1. Ti₅Ge₃ (titanium germanide) [No. 193], -1.5% uniaxial strain along [0001]: DFT-PBEsol lattice parameter a 7.512 Å, c-axis length 5.072 Å, mass density 6.127 g/cm3, average nearest-neighbor distance ⟨d_NN⟩ 2.561 Å, shortest Ge–neighbor distance in the first coordination shell 2.570 Å, maximum first-shell bond length around germanium 3.027 Å [observed: unstrained Ti5Ge3 (P63/mcm): a = 7.556, c = 5.223 Å (polycrystal, powder XRD)]
2. ordered In₀.₅Ga₀.₅Se [No. 123]: DFT-r2SCAN (remark: without LO-TO splitting) highest phonon wavenumber at q = 0 (without LO–TO splitting) 155 cm⁻¹